Al6N3P2As [Pmm2, No. 25] by r2SCAN → reflectance at 589 nm 20.11 %, refractive index at 589 nm 2.359, extinction coefficient at 589 nm 0.727, refractive index at 193 nm 2.143, extinction coefficient at 193 nm 2.564
ZrTaNb [P3m1, No. 156], (0001) biaxial strain, ε = -2.4% by r2SCAN → calculated band gap 0.00 eV
Hf5Pb [Cmmm] by rev-vdW-DF2 → density of states within about 0.2 eV of the Fermi level 0.861 states/eV per atom
Ca2LaNbO6 [C2/m, No. 12] by r2SCAN → calculated smallest direct gap 3.706 eV
Ba3SrTa2O9 [P63/m], at 9 GPa by r2SCAN → volume 15.3 Å³/atom [lab value: Ba3SrTa2O9 (P63/m) at ambient pressure: volume = 16.35 Å³/atom (diffraction)]
Cr3Si-type trimolybdenum silicide, uniaxial [001] strain of -4.5% by WC → calculated band gap 0.00 eV [lab value: unstrained Mo3Si (Pm-3n): band gap = 0 eV (a metal, no gap)]
CoPtBr6 [C2/m], spins ferromagnetic by PBEsol+SOC → largest spin moment on one atom 2.371 μB, largest orbital moment on one atom, in size 0.246 μB
CsGeBiI6 [P-31m, No. 162] by MACE-MPA-0 (machine-learned potential) → formation energy -0.80 eV/atom